Simulation summary

Hf<sub>2</sub>SnS<sub>4</sub>Se<sub>2</sub> (space group P3m1, #156)
functional: r²SCAN+D3(BJ)
a: 3.686 Å
cell length c: 18.05 Å
crystal density: 5.955 g cm⁻³
avg. NN distance r<sub>NN</sub>: 2.582 Å

ordered Cd<sub>0.25</sub>Zn<sub>0.75</sub>S<sub>0.5</sub>Se<sub>0.5</sub> (space group R3m, #160)
functional: MACE-MPA-0+D3(BJ) (machine-learned potential)
wavenumber of the lowest-lying optical phonon at the Brillouin zone centre (negative if imaginary): 32.29 cm-1

Zr<sub>3</sub>AgZn<sub>2</sub> (space group P4/mmm, #123), ε<sub>biax</sub> = +0.8% in the (001) plane
functional: DFT-r2SCAN
remark: without LO-TO splitting
highest phonon wavenumber at q = 0 (without LO–TO splitting): 182 cm-1

KHSe (space group R3m, #160)
functional: DFT-r2SCAN
reciprocal of the direction-averaged inverse hole effective mass: 0.906 m0
Hill-averaged shear modulus G<sub>H</sub>: 5.98 GPa
E<sub>VRH</sub>: 15.73 GPa
elastic tensor component C<sub>11</sub>: 25.43 GPa
elastic tensor component C<sub>12</sub>: 12.83 GPa

SrZnSi (space group P63/mmc), on the lattice of BaZnSi
functional: DFT-HSE06
calculated VBM–CBM gap: 0.00 eV

RuPt (space group Pmma, #51)
functional: DFT-r2SCAN
formation enthalpy: 0.10 eV per atom

VIr2Ni2 (space group C2/m)
functional: DFT-r2SCAN
wavenumber of the lowest-lying optical phonon at the Brillouin zone centre (negative if imaginary): 115.1 cm-1

In<sub>4</sub>Ga<sub>2</sub>As<sub>3</sub>Sb<sub>3</sub> (space group P3m1, #156), +1% strain along [1-100], no Poisson relaxation
functional: PET-OMat-S (machine-learned potential)
remark: without LO-TO splitting
highest phonon wavenumber at q = 0 (without LO–TO splitting): 225 cm-1

SiTiN2O (space group I4mm)
functional: AM05
volume: 12.3 Å^3/atom

B2 RhGa (space group Pm-3m)
functional: DFT-HSE06
volume: 13.5 Å^3/atom
expt.: volume = 13.55 Å³/atom (diffraction)

InGa5AlAs7 (space group R3m)
functional: TASK
electron effective mass: 0.08 m0

AgAlS2 (space group R-3m), -3.6% uniaxial strain along [1-100], other dimensions held
functional: r²SCAN50
calculated E<sub>g</sub> (direct): 5.521 eV
expt.: unstrained AgAlS2 (I-42d): band gap = 3.13 eV (single crystal, room-temperature gap)

CdZn4S2Te3 (space group R3m)
functional: SevenNet-l3i5 (machine-learned potential)
formation enthalpy: -0.55 eV per atom

Pd<sub>3</sub>Ge (space group I4/mcm, #140)
functional: vdW-DF-cx
electronic DOS in a window of about ±0.4 eV centered on the Fermi energy: 0.340 states/eV per atom

Rb2CdF2I2 (space group I4/mmm)
functional: DFT-r2SCAN
formation enthalpy: -2.10 eV per atom

Ba<sub>2</sub>RhPd (space group R3m, #160), +0.75% [1-100] uniaxial strain
functional: DFT-r2SCAN
volume: 38.1 Å^3/atom

BaCuSi2 (space group R-3m)
functional: PET-OMAD-S (machine-learned potential)
formation enthalpy: -0.32 eV per atom

HfTa2Zr3N6 (space group P-6m2)
functional: DFT-HSE06
electronic DOS in a window of about ±0.4 eV centered on the Fermi energy: 0.288 states/eV per atom

SrCa<sub>2</sub>SiCl<sub>2</sub> (space group Immm, #71)
functional: r²SCAN+SOC
volume: 28.1 Å^3/atom

AgAuBr<sub>2</sub>Cl<sub>2</sub> (space group P-1, #2), -4.5% biaxial (001) strain at constant perpendicular cell length
functional: HSE06+D3(BJ)
calculated E<sub>g</sub> (direct): 1.222 eV

CdZn3Se4 (space group P-4m2), +1.5% biaxial strain in the (110) plane
functional: DFT-PBEsol
remark: without LO-TO splitting
highest phonon wavenumber at q = 0 (without LO–TO splitting): 228 cm-1

HfZrTa2Si2 (space group I4mm)
functional: DFT-PBEsol
volume: 17.6 Å^3/atom

NbBSe (space group R-3m, #166)
functional: r²SCAN+D3(BJ)
a: 3.238 Å
cell length c: 29.66 Å
crystal density: 6.758 g cm⁻³
avg. NN distance r<sub>NN</sub>: 2.294 Å
shortest center-to-vertex distance in the Nb coordination polyhedron: 2.428 Å
maximum distance from Nb to its first-shell neighbors: 2.586 Å

Cs<sub>2</sub>CaCdSb<sub>2</sub> (space group P-4m2, #115)
functional: PET-OMAD-S (machine-learned potential)
formation enthalpy: -0.66 eV per atom